Computed values

DFT-HSE06 run on Ga2ZnGeN4 (I-42m) finished: theoretical minimum direct band gap = 2.99 eV, theoretical band gap including spin-orbit coupling = 2.99 eV [lab value: Ga2ZnGeN4 (alloy, P63mc): band gap = 3.02 eV]
DFT-HSE06 run on MgRb2Cl4 (I4/mmm) finished: theoretical minimum direct band gap = 6.58 eV
DFT-HSE06 run on NaInCl4 (C2/m) finished: theoretical minimum direct band gap = 4.62 eV
DFT-HSE06 run on Bi10Ca2O17 (P1) finished: theoretical minimum direct band gap = 3.51 eV, theoretical band gap including spin-orbit coupling = 3.26 eV
DFT-HSE06 run on L-antimony(III) oxide fluoride finished: theoretical minimum direct band gap = 4.33 eV, theoretical band gap including spin-orbit coupling = 4.32 eV
DFT-HSE06 run on Zn2GaO2N (Cmc21) finished: theoretical minimum direct band gap = 2.42 eV
DFT-HSE06 run on W2Zn2Ag2O9 (P-3c1) finished: theoretical minimum direct band gap = 3.41 eV, theoretical band gap including spin-orbit coupling = 3.34 eV, theoretical density = 7.55 g cm⁻³, E_hull (compound itself excluded from the hull) = 40 meV/atom
DFT-HSE06 run on SnIn5Sb3Te (P1) finished: theoretical minimum direct band gap = 0.31 eV, theoretical band gap including spin-orbit coupling = 0.09 eV
DFT-HSE06 run on orthorhombic perovskite barium metatitanate finished: theoretical minimum direct band gap = 4.19 eV [lab value: BaTiO3 (P4mm): smallest direct gap = 3.05 eV (298 K, optical absorption)]
DFT-HSE06 run on ordered In1.5Ga0.5O3 (R-3) finished: theoretical minimum direct band gap = 3.08 eV
HSE06+D3 run on CaBi2Te4 (R-3m) finished: theoretical minimum direct band gap = 1.09 eV, theoretical band gap including spin-orbit coupling = 0.12 eV, theoretical density = 7.13 g cm⁻³, E_hull (compound itself excluded from the hull) = 28 meV/atom
DFT-HSE06 run on chalcostibite copper antimony disulphide finished: theoretical minimum direct band gap = 1.66 eV, theoretical band gap including spin-orbit coupling = 1.60 eV [lab value: smallest direct gap = 1.6 eV (300 K, optical absorption), optical gap = 1.5 eV (surface oxidised to antimony oxide, optical measurements)]
DFT-HSE06 run on HgCu2SiTeS3 (Cm) finished: theoretical minimum direct band gap = 1.34 eV, theoretical band gap including spin-orbit coupling = 1.24 eV, theoretical density = 5.58 g cm⁻³, E_hull (compound itself excluded from the hull) = 82 meV/atom
DFT-r2SCAN run on ZnBeSi2N4 (I-4) finished: theoretical minimum direct band gap = 4.24 eV
DFT-HSE06 run on MnCuRbSe2 (I-4m2) finished: theoretical minimum direct band gap = 2.73 eV
DFT-HSE06 run on Nb3K2Br9 (C2/m) finished: theoretical minimum direct band gap = 1.47 eV